First-principles data

| Formula | Space group | Case | experiment | Theory | Result |
|---|---|---|---|---|---|
| Ta | Im-3m | - | volume 18.06 Å³/atom (diffraction) | BEEF-vdW | cell volume per atom 18 Å3/atom |
| Zr2InC MAX phase | - | - | - | rev-vdW-DF2 | cell volume per atom 18 Å3/atom |
| PrAs | Fm-3m | - | volume 26.96 Å³/atom (diffraction) | r2SCAN+D4 | cell volume per atom 28 Å3/atom |
| tetragonal bismuthyl chloride | - | using the r2SCAN-rVV10 relaxed structure | smallest direct gap 3.5 eV (298 K, optical absorption) | HSE06 with spin-orbit coupling | theoretical smallest direct gap 3.74 eV |
| Er | P63/mmc | - | a = 3.56, c = 5.59 Å (hexagonal) | GGA-PBE | a 3.583 Å; unit cell dimension c 5.558 Å |
| titanium dodecaberyllide | I4/mmm, #139 | - | - | r2SCANh | heat of formation -0.2 eV per atom |
| tetragonal potassium hydrogen fluoride | - | - | formation enthalpy -221.72 kcal/mol (α, 298 K) | LAK | heat of formation -2.5 eV per atom |
| Rb2In2(Te4O10)(TeO3)2 | P-1, #2 | - | volume 17.27 Å³/atom (298 K, diffraction) | vdW-DF-cx | cell volume per atom 17 Å3/atom |